| Crystal | Symmetry | measured | Functional | Result |
|---|---|---|---|---|
| OsCs2Cl4F2 | I4/mmm | - | r²SCAN+rVV10 | shear modulus 8 GPa; Young's modulus 21 GPa |
| Ti5O16S2 | I222 | - | HSE | volume 17.3 Å³/atom |
| Na2S2O6 | P21/c | Na2S2O6 (phase not stated): formation enthalpy = -399.9 kcal/mol (298 K) | GGA-PBE | formation energy -1.56 eV/atom |
| Ni2FeO2(BO3) | Pbam | - | r²SCAN | formation energy -1.73 eV/atom |
| SnAg4TeSe2 | R-3m | - | a Pourbaix diagram (r²SCAN+rVV10, with tabulated energies of ions and oxides) | largest share of its atoms other than O and H that dissolve or leave as gas at pH 7 from −0.7 to 0.7 V 50 %; volume of the solids with oxygen that it turns into where it is least stable at pH 7 from −0.7 to 0.7 V, over its own 0.0; largest driving force to decompose in water at pH 7 from −0.7 to 0.7 V 0.56 eV per atom |
| CsAgLaCl5 (cesium silver lanthanum chloride) | Imma | - | the learned potential PET-MAD, at its own relaxed structure and not DFT's | volume, as a learned potential alone relaxes it 28.71 Å³ per atom; formation energy, as a learned potential alone relaxes it -2.099 eV per atom; energy above rivals, as a learned potential alone relaxes it 54 meV per atom |
| V2Na2OS2 | I4/mmm | - | r²SCAN+rVV10 | formation energy -1.56 eV/atom |
| Y2BrCl5 | Pm | - | r²SCAN+rVV10 | density 3.71 g/cm³; energy above competing phases 12 meV/atom; cohesive energy 4.68 eV/atom |
| Pb2FeMoO6 (lead iron molybdenum oxide) | I4mm | - | r²SCAN+rVV10 | largest atomic moment 3.71 μB; magnetisation 0.37 T; size of the spin polarisation at Fermi level 100 %; lead of parallel spins over the best other order 64 meV per magnetic atom |
| RaTiO3 (radium titanium oxide) | Cmc21 | - | r²SCAN | formation energy -3.25 eV/atom |
| Heusler SnTiCo2 | Fm-3m | formation enthalpy = -154 kJ/mol, or -0.398 eV/atom (powder, 298 K, high-temperature direct synthesis calorimetry) | GGA-PBE | formation energy -0.37 eV/atom |
| RbLi2YF6 | P4/mmm | - | r²SCAN | volume 11.3 Å³/atom |
| SbAs2 | P-3m1 | - | r²SCAN | magnetic moment 0.00 μB/atom |
| Ca-Os-Al compound CaOs4Al8 | I4/mmm | - | r²SCAN | volume 15.8 Å³/atom |
| VReF6 (vanadium rhenium fluoride) | R-3 | - | r²SCAN+U | density 5.33 g/cm³; energy above competing phases 61 meV/atom |
| TiTa2Os2 | R-3m | - | GGA-PBE | density 16.41 g/cm³; cohesive energy 8.12 eV/atom; states at Fermi level 0.34 per eV per atom |
| Y-Hf-Os-Au compound YHf4OsAu4 | P4/m | - | GGA-PBE | volume 19.9 Å³/atom |
| Li2V3F8 | R-3m | - | r²SCAN+rVV10 | calculated band gap 2.31 eV |
| Lu-Sc-Pt compound LuScPt2 | Fm-3m | - | r²SCAN | formation energy -1.31 eV/atom |
| rhombohedral AlBiO3 | - | density = 8.201 g/cm³ (perovskite, from unit-cell volume) | HSE06+D3 | calculated least direct gap 4.10 eV; calculated band gap with spin-orbit coupling 3.67 eV; density 8.82 g/cm³; energy above competing phases 16 meV/atom |
| corundum-type Cr2O3 | - | volume = 9.65 Å³/atom (diffraction) | r²SCAN+U+rVV10 | volume 9.6 Å³/atom |
| Y-Sc-Al compound YScAl3 | Pmmn | - | r²SCAN | largest atomic moment 0.25 μB; magnetisation 0.00 T; size of the spin polarisation at Fermi level 0.0 %; lead of parallel spins over the best other order -1 meV per magnetic atom |
| Ag2BeSiO4 | I-4 | - | GGA-PBEsol | magnetic moment 0.00 μB/atom |
| CsAu2I3 (cesium gold iodide) | Cmcm | - | r²SCAN+rVV10 | volume 38.0 Å³/atom |